Simulation summary

orthorhombic HfV3O8 (hafnium vanadium oxide) (space group No. 47) / SevenNet-l3i5 (machine-learned potential) / wavenumber of the lowest-lying optical phonon at the Brillouin zone centre (negative if imaginary): 62.96 cm^-1
MnBi2Se4, sheet / HSE06 / calculated band gap: 1.49 eV
Ga3PAsSb (space group Imm2), +2.4% uniaxial strain along [001] / GGA-PBEsol / ΔE vs. the undeformed cell: 3.108 meV per atom / tension-positive uniaxial stress: 1.870 GPa
monoclinic niobium oxide diiodide (space group No. 5), -3% [001] uniaxial strain / PBE+D3(BJ) / wavenumber of the lowest-lying optical phonon at the Brillouin zone centre (negative if imaginary): 52.32 cm^-1
AlInO3 (space group P63/mmc), on the lattice of ScInO3 / GGA-PBEsol / low-frequency dielectric constant: 16.1
orthorhombic Ag5CdSn2 intermetallic (space group No. 25), uniaxially strained by +2% along [100], zero transverse strain / r²SCAN / density of states within about 0.2 eV of the Fermi energy: 0.239 states/eV per atom
tetragonal Pb2SSe (space group No. 129) / r²SCAN (remark: doubtful: it includes the strain energy of another functional's geometry) / ΔH_f: -0.67 eV/atom
orthorhombic lead zirconate (space group No. 38), -2.4% isotropic strain within the (001) plane / PET-MAD-S 1.6 (machine-learned potential) / ΔE vs. the undeformed cell: 14.94 meV per atom / mean in-plane stress σ_∥ (positive = tensile): -6.967 GPa
ruthenium, under 2 GPa / GGA-PBEsol / volumetric strain: -0.563 %
orthorhombic ZnCoGeO4 (space group No. 62) / PBE+U / cell parameter a: 10.46 angstrom / b-axis length: 6.140 angstrom / c-axis length: 5.015 angstrom
cubic Li2AgAl intermetallic (space group No. 225) / PET-MAD-S 1.6 (machine-learned potential) (remark: without LO-TO splitting) / highest Γ-point phonon frequency: 403 cm^-1
Ga4AlAsPSb3 (space group P1), P1 order with 60% unlike pairs / GGA-PBE / calculated band gap: 0.19 eV
tetragonal HfZr3O8 (hafnium zirconium oxide) (space group No. 115), +3% isotropic strain within the (001) plane / GGA-PBEsol / strain component in the direction normal to (001): -1.054 %
CsCl-type iron monoaluminide, -1% [001] uniaxial strain / GGA-PBEsol / V/N: 11.5 Å³/atom; vs observed: unstrained FeAl (Pm-3m): volume = 12.32 Å³/atom (diffraction)
PdAg3Cu2Sn2 (space group Pm) / PET-MAD-S 1.6 (machine-learned potential) / wavenumber of the lowest-lying optical phonon at the Brillouin zone centre (negative if imaginary): 64.54 cm^-1
TaRhCu2 (space group P4/mmm) / GGA-PBE / density of states within about 0.2 eV of the Fermi energy: 1.020 states/eV per atom / mean Fermi velocity ⟨v_F⟩: 2.907 10⁵ m/s
monoclinic In6Se7 (indium selenide) (space group No. 11), under 1 GPa / LDA / V/N: 24.2 Å³/atom; vs observed: In6Se7 (P21) at ambient pressure: volume = 25.55 Å³/atom (diffraction)
InGaTe2, sheet / PET-OMat-S (machine-learned potential) / wavenumber of the lowest-lying optical phonon at the Brillouin zone centre (negative if imaginary): 36.86 cm^-1
Ag3AsS3 (space group C2/c), -3% uniaxial strain along [001] / r²SCAN / cell parameter a: 12.04 angstrom / b-axis length: 6.444 angstrom / c-axis length: 16.45 angstrom / density ρ: 5.446 g/cc / mean NN distance: 2.360 angstrom / minimum distance from Ag to its nearest neighbors: 2.457 angstrom; vs observed: Ag3AsS3 (C2/c): a = 12.02, b = 6.262, c = 17.08 Å (structure refinement, on the paper's own axes); unstrained Ag3AsS3 (xanthoconite, C2/c): density = 5.54 g/cm³
orthorhombic Ga2In3P3As2 (space group No. 44), -1.5% isotropic strain within the (010) plane / LDA / m_h* (harmonic average over directions): 0.092 m_e / ΔE vs. the undeformed cell: 4.839 meV per atom / mean in-plane stress σ_∥ (positive = tensile): -2.211 GPa
hexagonal YAlS3 (yttrium aluminum sulfide) (space group No. 194), under 2.5 GPa / GGA-PBEsol / V/N: 20.9 Å³/atom
rhombohedral GaBP2 (space group No. 160) / GGA-PBE / ΔH_f: -0.16 eV/atom
rhombohedral Sb2B3N5 (space group No. 160), +1% [0001] uniaxial strain / GGA-PBEsol / cell parameter a: 2.837 angstrom / c-axis length: 41.03 angstrom / density ρ: 6.027 g/cc / mean NN distance: 1.726 angstrom / minimum distance from B to its nearest neighbors: 1.504 angstrom / distance from B to its farthest first-shell neighbor: 1.716 angstrom
monoclinic WMoO6 (tungsten molybdenum oxide) (space group No. 4) / SevenNet-0 (machine-learned potential) (remark: without LO-TO splitting) / highest Γ-point phonon frequency: 963 cm^-1